Computed values

Li5Sr2Mg2O2F9 (space group P21/m) / r²SCAN / atomic volume: 11 A^3/atom
rhombohedral Pb₂TeI₂ (space group R3̄m, no. 166) / r2SCAN+rVV10 / atomic volume: 39 A^3/atom
orthorhombic PbRbF₃ (space group Amm2, no. 38) / r2SCAN+rVV10 / atomic volume: 20 A^3/atom
hexagonal Bi₂Te₃ (space group P6₃/mmc, no. 194) / vdW-DF-cx / atomic volume: 35 A^3/atom [experiment: Bi2Te3 (R-3m): volume 33.95 Å³/atom (diffraction)]